First-principles data

With PBEsol, we obtain for alpha-elemental iron a magnetic moment of 2.16 Bohr magnetons per atom. Experimentally, it has a saturation moment per atom of 2.218 μB. With SevenNet-l3i5 (machine-learned potential), we obtain for La2YAl3O9 in P-3m1 (+1.6% uniaxial strain along [11-20]) an E_strained − E_unstrained of 2.566 meV/atom and an applied uniaxial stress (σ > 0 for tension) of 4.714 GPa. With PBEsol, we obtain for Ta2NbC3 in Immm a calculated band gap Eg of 0.00 eV. Calculations on Ba2ZrVS6 in P-3m1 (+1.5% biaxial strain in the (11-20) plane) with PBE yield a perpendicular strain ε⊥ along the (11-20) normal of -0.825 %. Calculations on a 2D sheet of ZrSSe (-1.6% biaxial strain in its plane) with vdW-DF-C09 (remark: doubtful) yield an electron affinity (EA) of 5.21 eV. Calculations on Pd3Ni5Si8 in Cm (-1.5% uniaxial strain along [001]) with PBE yield a volume per atom of 13.3 A^3/atom. With PET-OMat-S (machine-learned potential), we obtain for Fe6Co in C2/m a Hill shear modulus of 84.09 GPa, a Young's modulus (Voigt–Reuss–Hill average) of 210.9 GPa, a Poisson's ratio (Voigt–Reuss–Hill average) of 0.254, a longitudinal sound speed in the polycrystalline material of 5.598 km s⁻¹, a S-wave velocity of the polycrystalline material of 3.214 km s⁻¹ and a Debye temperature from elastic constants of 471.1 K. With LAK, we obtain for YScInN3 in Cmmm a calculated band gap Eg of 1.18 eV. With PBEsol, we obtain for LuFe2 in Fd-3m a volume per atom of 14.3 A^3/atom. Calculations on HfTa5C6 in C2/m (+2.25% shear strain between [010] and [001]) with PBE yield an average nearest-neighbor distance of 2.229 angstrom, a minimum first-shell coordination distance d_min of Hf of 2.268 angstrom and a largest Hf–ligand distance in the first coordination shell of 2.299 angstrom. With r2SCAN, we obtain for ordered Hf0.5Zr0.5S2 in I-4m2 a C33 of 47.41 GPa, a C44 of 26.00 GPa, a Poisson's ratio (Voigt–Reuss–Hill average) of 0.256, a longitudinal sound speed in the polycrystalline material of 4.760 km s⁻¹, a S-wave velocity of the polycrystalline material of 2.727 km s⁻¹ and a Debye temperature from elastic constants of 313.4 K. With SevenNet-0 (machine-learned potential), we obtain for NiAs2O6 in P-31m a Hill shear modulus of 65.25 GPa, a Young's modulus (Voigt–Reuss–Hill average) of 169.1 GPa, a C11 of 316.0 GPa, a C12 of 139.1 GPa, a C13 of 63.79 GPa and a C33 of 169.5 GPa. Calculations on Pb3SeTe2 in C2/m (C2/m order) with PBEsol yield a volume per atom of 31.7 A^3/atom. Calculations on hexagonal-diamond germanium with PBE (remark: without LO-TO splitting) yield an ω_max(Γ) of 271 cm^-1. Measurements on it find a highest zone-centre phonon of 299 cm⁻¹ (4-layer polytype, powder, Raman). With PBEsol, we obtain for AuScSe2 in P3m1 a volume per atom of 24.6 A^3/atom. With bond-order (force field), we obtain for ordered Cd0.5Zn0.5Te in P3m1 (-1% uniaxial strain along [11-20]) a lowest zone-center optical phonon frequency (negative if imaginary) of 61.70 cm^-1. With PBEsol, we obtain for NbMoAl10 in R-3 (-3% uniaxial strain along [0001]) a volume per atom of 15.4 A^3/atom. With r2SCAN+D3(BJ), we obtain for ordered In0.5Al0.5P in F-43m a volume per atom of 22.7 A^3/atom. With LDA, we obtain for cubic trivanadium silicide a volume per atom of 12.2 A^3/atom. In experiments on it, the volume is 13.03 Å³/atom (diffraction). Calculations on SbFeSe3 in R3 (-0.8% uniaxial strain along [11-20]) with SevenNet-0 (machine-learned potential) yield a volume per atom of 21.2 A^3/atom. Calculations on BaPb3 in R-3m (+2.25% shear strain between [0001] and [11-20]) with SCAN yield a DOS within ~0.4 eV of EF of 0.482 states/eV per atom. Calculations on ordered GeS0.5Se0.5 in Pmc21 with rVV10 yield a volume per atom of 23.9 A^3/atom. With PBE+D3(BJ), we obtain for nickel hexathiohypodiphosphate in C2/m (+3.6% uniaxial strain along [010], other dimensions held) (remark: not the ground state) a magnetic moment of 0.39 Bohr magnetons per atom. Calculations on W3GeSi5 in Cm (+3.6% biaxial strain in the (001) plane) with revTPSS yield a DOS within ~0.2 eV of EF of 0.177 states/eV per atom. Calculations on orthorhombic PtSi in Pnma (-1.2% biaxial strain in the (001) plane) with PBE yield a lattice parameter along the a axis of 5.591 angstrom, a b of 3.582 angstrom, a lattice parameter c of 6.067 angstrom, a volumetric mass density of 12.20 g cm⁻³, an average nearest-neighbor distance of 2.434 angstrom and a minimum first-shell coordination distance d_min of Si of 2.434 angstrom. Experimentally, PtSi (Pnma) has a = 5.61, b = 3.6, c = 5.95 Å (powder, X-ray diffraction, on the paper's own axes). Experimentally, unstrained PtSi (MnP type, Pnma) has a density of 12.394 g/cm³ (X-ray density). With LDA, we obtain for Al2Ni in Immm a DOS within ~0.2 eV of EF of 0.262 states/eV per atom and a Fermi-surface average of vF of 7.879 10⁵ m/s. With PBE, we obtain for Cd3Hg3S4Se2 in P3m1 a volumetric mass density of 6.102 g cm⁻³, an average nearest-neighbor distance of 2.601 angstrom, a lattice parameter along the a axis of 4.284 angstrom, a lattice parameter c of 20.98 angstrom and an avg. NN distance at the Hg site (4 neighbors) of 2.633 angstrom. Calculations on Ruddlesden–Popper Li2SrTa2O7 in I4/mmm (+2.4% biaxial strain in the (001) plane) with r2SCAN yield a lowest zone-center optical phonon frequency (negative if imaginary) of -82.37 cm^-1. With PBEsol, we obtain for ordered InGa0.5Al0.5O3 in P-6m2 (+1% biaxial strain in the (0001) plane, other dimensions held) an average nearest-neighbor distance of 1.975 angstrom, a minimum first-shell coordination distance d_min of In of 2.196 angstrom and a largest In–ligand distance in the first coordination shell of 2.197 angstrom. With r2SCAN+rVV10, we obtain for yttrium orthotantalate in P21/c (remark: doubtful: it includes the strain energy of another functional's geometry) a ΔEf of -3.63 eV per atom. Measurements on YTaO4 (M' monoclinic, P2/c) find a formation enthalpy of -2067 kJ/mol (powder, 298 K, oxide melt solution calorimetry with literature oxide enthalpies). With PBE, we obtain for MnZnOTe in P3m1 (-1% biaxial strain in the (0001) plane) a volume per atom of 20.5 A^3/atom. With optB86b-vdW, we obtain for HfPtS4 in P2/m (+2% biaxial strain in the (100) plane) a volume per atom of 20.8 A^3/atom.